Simulation summary

transition-state theory on r2SCAN+rVV10 gives (3-aminopropyl)triethoxysilane adsorbed on clean Ru(0001) (1.01 nm² periodic slab, gas held at 10 Pa) (remark: crowded by its periodic images) a common logarithm of the fraction of sites occupied by the intact molecule at equilibrium at 250 °C, disregarding reactions of 0.0.
DFT (r2SCAN) gives F bound to the Al vacancy in scandium trialuminide (space group Pm-3m) (1 Al and 2 Sc around the fluorine atom) (remark: rough, from a coarse k-mesh) a V_rel of 4.3 Å3.
DFT (r2SCAN) predicts that an In atom (bonded to 5 O; to 6 O without the defect; 2.73 Å from the defect) at an O vacancy holding two H (charge +2; as one H on metal and a hydroxyl; the missing O was bonded to 2 In and 1 Zn; nearest metals In at 2.0 Å, In at 2.3 Å, Zn at 2.7 Å, Ga at 3.4 Å and Ga at 3.6 Å) in amorphous InGaZnO4 (remark: such values missed their lab check, which had only other elements; a learned potential made the glass; the structure isn't a minimum in HSE06) has a QCC C_Q for In-115 of 119 MHz and an electric-field-gradient (EFG) asymmetry η of 0.72.
r2SCAN+rVV10 predicts that the reaction O-H* + MoCl5 → O-MoCl4* + HCl at a full inhibitor layer of methanesulfonic acid (bound by MeSO3H + OH* → CH3SO3* + H2O; 3.4 per nm²), less one molecule per cell, on amorphous SiO2 surface with an OH density of 4.1 nm⁻² (surface cell area 1.45 nm²) (remark: not checked against measurements; an unconfirmed saddle; one patch of a glass that a learned potential made; the slab has a lower form) has an apparent activation energy relative to the separated reactants of 0.87 eV, an energy barrier with respect to the adsorbed state of 1.83 eV and a change in transition-state energy due to the inhibitor (inhibited − uninhibited, most favorable site on each) of 1.28 eV.
DFT (r2SCAN) predicts that Mg4Ir7As6 (space group Im-3m) has a lattice parameter along the a axis of 8.116 angstrom. Experiment gives it a = 8.082 Å (X-ray diffraction).
B3LYP-D4/C-PCM gives the second transition state in the aqueous cleavage of the Si-O bond of Si(OH)3-OSi(OH)3 (a cluster model of SiO2) by water (helped by NH4⁺) (3 further explicit waters, etchant at 1 mol/L, associative path; at this point: H transfer) a length of the Si–O bond to the leaving group of 1.673 angstrom and a magnitude of the imaginary wavenumber of 487 cm-1.
rev-vdW-DF2 predicts that the reaction vtms* → Si(CH3)3* + CH2CH* on Al-terminated θ-CuAl2(001) (vtms: vinyltrimethylsilane, SiC5H12) (remark: this method missed its lab check) has an activation energy (E_a) relative to the adsorbed reactant state of 1.16 eV and an E_TS − E(gas-phase reactant) of -0.32 eV.
a mean-field microkinetic model on rev-vdW-DF2 (worse than guessing on published processes) gives the Rh(acac)(CO)2/Al(CH3)3 thermal ALD process for Rh on Rh(111) (doses: 10 Pa for 2 s then 100 Pa for 10 s, with 5 s purges, acac: acetylacetonate) (remark: this model missed its lab check; the model has no sink for the precursor's carbon, so any that stays limits growth; saturation is unsure, as dense layers rebuild the surface; no growth of Rh, with solid C favoured; that may be false, as this functional puts deposition too far uphill) a net Rh growth per cycle at 100 °C of 0.00 atoms/nm².
binary-encounter-Bethe (BEB) theory on Hartree-Fock orbitals with an ωB97M-V threshold predicts that gaseous AlOI (name: iodooxoaluminium) (remark: not checked against measurements) has a total cross section for ionization by electron impact at 70 eV of 9.35 Å², a total cross section for ionization by electron impact at 100 eV of 8.83 Å², a total cross section for ionization by electron impact at 200 eV of 6.75 Å², a total cross section for ionization by electron impact at 500 eV of 3.85 Å² and a total cross section for ionization by electron impact at 1000 eV of 2.30 Å².
HSE06-D3(BJ)//r2SCAN+rVV10 predicts that the reaction O-H* + MoO2Cl2 → O-MoO2Cl* + HCl at a full inhibitor layer of butanal (bound by butanal + H* → C4H9O*; 3.0 per nm²) on hydroxylated (-111) surface of monoclinic ZrO2, with 4.5 bridging OH groups per nm² (surface cell area 1.33 nm²) (remark: not checked against measurements; a lower path may exist; from a constrained structure, not a true saddle; the top may be a constrained point on the way into the layer) has an apparent activation energy relative to the separated reactants of -0.40 eV and a change in transition-state energy due to the inhibitor (inhibited − uninhibited, most favorable site on each) of 1.93 eV.
LAK on r2SCAN geometries predicts that an O atom (bonded to 1 In and 3 Zn; 3.95 Å from the defect) at interstitial H (charge -1; as a hydroxyl; nearest metals Zn at 2.4 Å, Zn at 2.5 Å, Ga at 2.5 Å, Ga at 2.8 Å and In at 3.2 Å) in amorphous phase of In-Ga-Zn-O with 1:1:4 cation stoichiometry (remark: such values missed their lab check; a learned potential made the glass; it may ionize in a larger cell; metals trap two of the electrons, and in HSE06 such forms are almost never as stable as charge +1; includes a lasting rearrangement of the glass) has a C_Q(¹⁷O) of -1.60 MHz.
B2GP-PLYP-D3(BJ)//ωB97X-D3(BJ) gives the gas-phase dissociative ionization e⁻ + GaMe2(SMe) → GaMe2⁺ + SMe + 2 e⁻ (remark: not checked against measurements) a thermochemical onset at 0 K of 9.46 eV.
DFT (PBEsol) predicts that Be-doped wurtzite ZnO with Be on 25% of cation sites ((0001) film, equibiaxial strain +3%, one SQS realization, cell contents Zn36Be12O48) (remark: not checked against measurements) has a basal-plane static dielectric constant at fixed strain of 10.44 and an ε_33^S (static) of 11.06.
r2SCAN on r2SCAN+rVV10 geometries gives one He atom in glassy Si4O5N2 (most favorable site in one cell, center to nearest glass atom 2.92 Å before insertion, shortest contact after insertion 2.93 Å for He–O) (remark: not checked against measurements; a learned potential made the glass) a solution energy (relative to the free gas, negative if bound) of 0.00 eV.
r2SCAN+rVV10 predicts that a surface Si atom (bonded to H and 2 Si, and to O of the adsorbate; 1.6 Å below the adsorbate-free surface's top heavy atom) beside reacted MoO2Cl2 (split into Cl2MoO (on N) and O (on Si)) on NH2/H-terminated Si(100)-(2×1) (one of each per dimer, all NH2 on the same side of the dimer row) (adsorbate coverage of 0.85 per nm²) (remark: other products may be lower) has a length of the Si–H bond of 1.49 angstrom, a length of the shortest silicon–silicon bond of 2.35 angstrom, a largest bond length d(Si–Si) of 2.36 angstrom and a Si(surface)-O(adsorbate) bond distance of 1.67 angstrom.
transition-state theory on rev-vdW-DF2 on r2SCAN+rVV10 geometries gives a single H2O molecule on a suspended graphene membrane with one hydrogen-passivated pore (six atoms of one ring removed, 6 edge sites, one H per site) (remark: not checked against measurements; rough, by a factor of ten or more; no tunnelling) a log10(rate/s⁻¹) for single-pore barrier crossing from the gas (p = 1 bar, T = 25 °C) of -13.8 and a log10(rate/s⁻¹) for single-pore barrier crossing from the gas (p = 1 bar, T = 400 °C) of -3.4.